Calculated properties

According to r2SCAN+U, NiMnAl2O6 (space group #146) has a largest local moment of 2.61 μB, a Js of 0.13 T and a FM stabilisation energy against the most favourable competing order of -46 meV per magnetic atom.

According to r2SCAN+U, RbMnF6 (space group Fm-3m) has a largest local moment of 1.81 μB, a Js of 0.12 T and a FM stabilisation energy against the most favourable competing order of 0.0 meV per magnetic atom.

At the r²SCAN level, NaTiO2 (space group Pmmn) shows a largest local moment of 0.57 μB, a Js of 0.00 T, a magnitude of the spin polarisation P at the Fermi energy of 0.0 % and a FM stabilisation energy against the most favourable competing order of -49.9 meV per magnetic atom.

At the r2SCAN+rVV10 level, Gd2Mg8Bi7 (space group #166) shows a largest local moment of 7.13 μB, a Js of 0.00 T, a magnitude of the spin polarisation P at the Fermi energy of 0.0 % and a FM stabilisation energy against the most favourable competing order of -7 meV per magnetic atom.

According to GGA-PBE, CsGdZnTe3 (space group #63) has a largest local moment of 6.90 μB, a Js of 0.00 T and a FM stabilisation energy against the most favourable competing order of -5 meV per magnetic atom.

At the r²SCAN level, Ti6InPb (space group #123) shows a largest local moment of 0.76 μB, a Js of 0.05 T and a magnitude of the spin polarisation P at the Fermi energy of 28 %.

At the r2SCAN+rVV10 level, Tl2CuMnCl6 (space group #55) shows a largest local moment of 4.22 μB, a Js of 0.20 T, a magnitude of the spin polarisation P at the Fermi energy of 100 % and a FM stabilisation energy against the most favourable competing order of 30 meV per magnetic atom.

According to r²SCAN, La5Re2O12 (space group Cmmm) has a largest local moment of 0.11 μB, a Js of 0.04 T, a magnitude of the spin polarisation P at the Fermi energy of 100 % and a FM stabilisation energy against the most favourable competing order of 34 meV per magnetic atom.

According to r2SCAN+U, Fe2MoO4 (space group #74) has a largest local moment of 3.98 μB, a Js of 0.14 T and a FM stabilisation energy against the most favourable competing order of -142 meV per magnetic atom. Experiment gives Fe2MoO4 (inverse spinel, Fd-3m) a saturation moment per atom of 0.0257 μB (0 K).

At the r²SCAN level, LiCo3C (space group #221) shows a largest local moment of 1.55 μB, a Js of 1.00 T, a magnitude of the spin polarisation P at the Fermi energy of 32 % and a FM stabilisation energy against the most favourable competing order of 7.3 meV per magnetic atom.

According to r2SCAN+U, Mn2FeF6 (space group #12) has a largest local moment of 4.26 μB, a Js of 0.62 T and a FM stabilisation energy against the most favourable competing order of -24 meV per magnetic atom.

At the r2SCAN+U level, Li3V2O5 (space group #2) shows a largest local moment of 1.42 μB, a Js of 0.00 T and a FM stabilisation energy against the most favourable competing order of -20 meV per magnetic atom.

At the r²SCAN level, Ba3VN3 (space group #176) shows a largest local moment of 0.42 μB, a Js of 0.07 T and a magnitude of the spin polarisation P at the Fermi energy of 22 %.

According to r2SCAN+rVV10, Rb2Cr3S4 (space group Cm) (remark: the magnetic order is undecided) has a largest local moment of 3.13 μB, a Js of 0.00 T and a FM stabilisation energy against the most favourable competing order of -221 meV per magnetic atom.

At the r²SCAN level, U2VN3 (space group #71) (remark: the magnetic order is undecided) shows a largest local moment of 1.43 μB, a Js of 0.00 T, a magnitude of the spin polarisation P at the Fermi energy of 0.0 % and a FM stabilisation energy against the most favourable competing order of -2 meV per magnetic atom.

At the r²SCAN level, Mn6RuOs (space group #166) shows a largest local moment of 3.73 μB, a Js of 0.85 T and a magnitude of the spin polarisation P at the Fermi energy of 14 %.

At the r2SCAN+U level, KDy2NiO5 (space group #71) (remark: 4f moments left out) shows a largest local moment of 1.19 μB, a Js of 0.10 T, a magnitude of the spin polarisation P at the Fermi energy of 100 % and a FM stabilisation energy against the most favourable competing order of 27 meV per magnetic atom.

According to r²SCAN, MnPdF5 (space group #2) has a largest local moment of 3.13 μB, a Js of 0.26 T and a FM stabilisation energy against the most favourable competing order of -88 meV per magnetic atom.

At the GGA-PBE level, Be2MnF6 (space group C2) shows a largest local moment of 3.99 μB, a Js of 0.00 T and a FM stabilisation energy against the most favourable competing order of -22 meV per magnetic atom.

According to r²SCAN, PaCuAs2 (space group #129) has a largest local moment of 0.66 μB, a Js of 0.00 T, a magnitude of the spin polarisation P at the Fermi energy of 0.0 % and a FM stabilisation energy against the most favourable competing order of -6 meV per magnetic atom.

At the r²SCAN level, NpGa6 (space group #100) shows a largest local moment of 3.74 μB, a Js of 0.00 T, a magnitude of the spin polarisation P at the Fermi energy of 0.0 % and a FM stabilisation energy against the most favourable competing order of -38 meV per magnetic atom.

At the r2SCAN+U level, Cs4NiO5 (space group #2) (remark: the magnetic order is undecided) shows a largest local moment of 0.84 μB, a Js of 0.05 T and a FM stabilisation energy against the most favourable competing order of 0.0 meV per magnetic atom.

At the r2SCAN+U level, Li4Co3O7 (space group #8) shows a largest local moment of 0.72 μB, a Js of 0.00 T and a FM stabilisation energy against the most favourable competing order of 0.0 meV per magnetic atom.

At the r2SCAN+U+rVV10 level, VO (space group #38) shows a largest local moment of 2.13 μB, a Js of 0.00 T and a FM stabilisation energy against the most favourable competing order of -470 meV per magnetic atom.

According to r2SCAN+U, Cs2K2Ti3F13 (space group #123) has a largest local moment of 0.70 μB and a Js of 0.00 T.

According to r2SCAN+U, Cs2MnF5 (space group #123) has a largest local moment of 3.29 μB, a Js of 0.00 T and a FM stabilisation energy against the most favourable competing order of -38 meV per magnetic atom.

At the r²SCAN level, NiAs-type CrSe shows a largest local moment of 3.71 μB, a Js of 1.21 T, a magnitude of the spin polarisation P at the Fermi energy of 100 % and a FM stabilisation energy against the most favourable competing order of 26.8 meV per magnetic atom. In the lab, CrSe (P63/mmc) shows an ordered moment of 2.9 μB (powder, for Cr, in the basal plane, neutron diffraction).

According to GGA-PBE, MnSiN2 (space group #33) has a largest local moment of 3.61 μB, a Js of 0.00 T and a FM stabilisation energy against the most favourable competing order of -393 meV per magnetic atom.

At the r²SCAN level, EuHf(BO3)2 (space group #148) (remark: the magnetic order is undecided) shows a largest local moment of 6.79 μB, a Js of 0.67 T and a FM stabilisation energy against the most favourable competing order of 0.0 meV per magnetic atom.

At the r²SCAN level, BaRhSb (space group #187) shows a largest local moment of 0.21 μB, a Js of 0.05 T, a magnitude of the spin polarisation P at the Fermi energy of 8 % and a FM stabilisation energy against the most favourable competing order of 4 meV per magnetic atom.

According to r2SCAN+U, CsK2MnO4 (space group #121) has a largest local moment of 1.57 μB, a Js of 0.00 T and a FM stabilisation energy against the most favourable competing order of -1 meV per magnetic atom.

At the GGA-PBE level, Cs5Mn6Sb4As2 (space group #139) shows a largest local moment of 3.62 μB, a Js of 0.00 T, a magnitude of the spin polarisation P at the Fermi energy of 0.0 % and a FM stabilisation energy against the most favourable competing order of -283 meV per magnetic atom.